Simulation summary

SnSiGe2 [P63mc] (+0.8% biaxial strain in the (0001) plane) was studied in PBEsol, where its cell volume per atom equals 25.3 A^3/atom.
monoclinic TaNb₂VO₁₀ [Pm] was studied in CHGNet 0.3.0 (machine-learned potential), where its cell volume per atom equals 14.0 A^3/atom.
Within PBEsol, orthorhombic PdPtNi₂ [Pmm2] is found to have a cell volume per atom of 12.8 A^3/atom.
monoclinic CdZn₂O₃ [Cm] was studied in PBEsol, where its cell volume per atom equals 13.2 A^3/atom.
Within PET-OMat-S (machine-learned potential), trigonal Ti₂Mo₅CrN₈ [P3m1] (ε_biax = +1% in the (0001) plane) is found to have a cell volume per atom of 9.9 A^3/atom.
Within PET-OMat-S (machine-learned potential), Pb2FeCoO6 [Fm-3m] (at 8 GPa) is found to have a cell volume per atom of 11.1 A^3/atom.
Within SevenNet-l3i5+D3(BJ) (machine-learned potential), trigonal LaYO₃ [P3m1] is found to have a cell volume per atom of 15.0 A^3/atom.
Within PET-OMAD-S (machine-learned potential), ZnCl2 [Pna21] is found to have a cell volume per atom of 25.6 A^3/atom. As measured, ZnCl2 (P21/c) has a volume of 25.10 Å³/atom (diffraction).